DFT results

formula, symmetry, system, functional, volume [Å³/atom], expt.
orthorhombic CuSn, Cmcm, -, r²SCAN, 18.2, CuSn (P63/mmc): volume = 19.33 Å³/atom (diffraction)
NiIrCl5, C2/c, -, r2SCAN+U+rVV10, 21.2, -
Mg3TiSe5, P21/m, -, r2SCAN+rVV10, 21.4, -
orthorhombic ZrOSe, Pnma, -, r2SCAN+rVV10, 16.4, -
rhombohedral Nb₅Fe₃, R3̄m, -, r²SCAN, 15.7, -
orthorhombic BiGa₂O₅, Pnma, -, r2SCAN+rVV10, 11.5, -
tetragonal Ba₄CuO₄, I4/mmm, non-spin-polarized, r²SCAN, 20.4, -
tetragonal Mn₃Co, P4₂/mnm, -, r²SCAN, 13.0, -
monoclinic LaCr₃, C2/m, -, r²SCAN, 21.1, -
monoclinic La₂AlWN₅, P2₁/c, -, r²SCAN, 16.6, -
monoclinic Fe₃Cu₅, P2₁/m, -, r²SCAN, 11.6, -
tetragonal Li₂FeF₄, I4₁/amd, -, r2SCAN+U, 10.0, -